Computed values

crystal  symmetry  case  theory  E_form [eV per atom]  lab value
RbTaO₂(OH)₂  Pmn2₁  -  DFT-r2SCAN  -2.17  -
PbZnVO4(OH)  P212121  -  r2SCAN+rVV10  -1.95  -
LaCdAsI₂  R3m  -  r2SCAN+rVV10  -1.09  -
Sr₃Ga₂N₄  Pnna  -  DFT-r2SCAN  -0.79  -
ThAu2Ge2  I4/mmm  -  DFT-r2SCAN  -0.47  -
ordered Ba₀.₅Ca₀.₅Si₂  P-3m1  -  DFT-r2SCAN  -0.41  -
MgRh₆As₄  R-3m  -  DFT-r2SCAN  -0.37  -
CdZnSe2  R3m  -  r2SCAN+rVV10  -0.75  -
AlTi₄N₅  P3m1  ISPIN = 1  DFT-r2SCAN  -1.79  -
3R-copper aluminum oxide  -  -  r2SCAN+rVV10  -2.33  -
Li3GeS2Cl  P21/m  -  DFT-r2SCAN  -1.31  -
Li₂Pd₂Al  R-3m  -  DFT-r2SCAN  -0.61  -
NaCaP  P4/nmm  -  DFT-r2SCAN  -0.96  -
Sr₂Mg₃Al  P6₃/mmc  -  DFT-r2SCAN  -0.15  -
RbLuO₂  R-3m  -  DFT-r2SCAN  -2.95  -
Na₂SnI₄  P-1  -  DFT-r2SCAN  -1.06  -
La₅MgPdCu  Amm2  -  DFT-r2SCAN  -0.25  -
LaRhN  P4/mmm  -  DFT-r2SCAN  -1.00  -
gamma-TiCu  P4/nmm  -  DFT-PBEsol  -0.14  formation enthalpy = -22.25 kJ/mol, or -0.1153 eV/atom (calorimetry)
CsSnVO4  P-3m1  -  r2SCAN+rVV10  -2.23  -
Ca₂ZrTiO₆  R3  -  DFT-r2SCAN  -3.49  -
BaC  C2/m  -  r2SCAN+rVV10  -0.08  -
LaPd2As2  I4/mmm  -  DFT-r2SCAN  -0.99  -
Li₈N₂Te  I4₁md  -  DFT-HSE06  -0.62  -
MoO₃·H₂O  Cmc2₁  -  r2SCAN+rVV10  -1.63  H2MoO4 (white, P-1): formation enthalpy = -256.9 kcal/mol, or -1.591 eV/atom (298 K)
CaGa2O2Se2  P-3m1  -  r2SCAN+rVV10  -1.81  -
LiNiRuGe  P4₂/mmc  -  DFT-r2SCAN  -0.29  -
ilmenite-type lithium metaarsenate  -  -  DFT-HSE06  -1.62  -
LiCa₄Rh₃H₁₂  Im-3m  -  DFT-r2SCAN  -0.63  -
MgHf₂RuRh₂  P4/mmm  -  DFT-PBEsol  -0.79  -
trigonal magnesium bismuthide  -  -  DFT-r2SCAN  -0.32  formation enthalpy = -155 kJ/mol (La2O3 type (D5_2), 298 K)
RbH  Cmcm  -  r2SCAN+rVV10  -0.25  RbH (rock-salt, Fm-3m): formation enthalpy = -12 kcal/mol, or -0.26 eV/atom (298 K)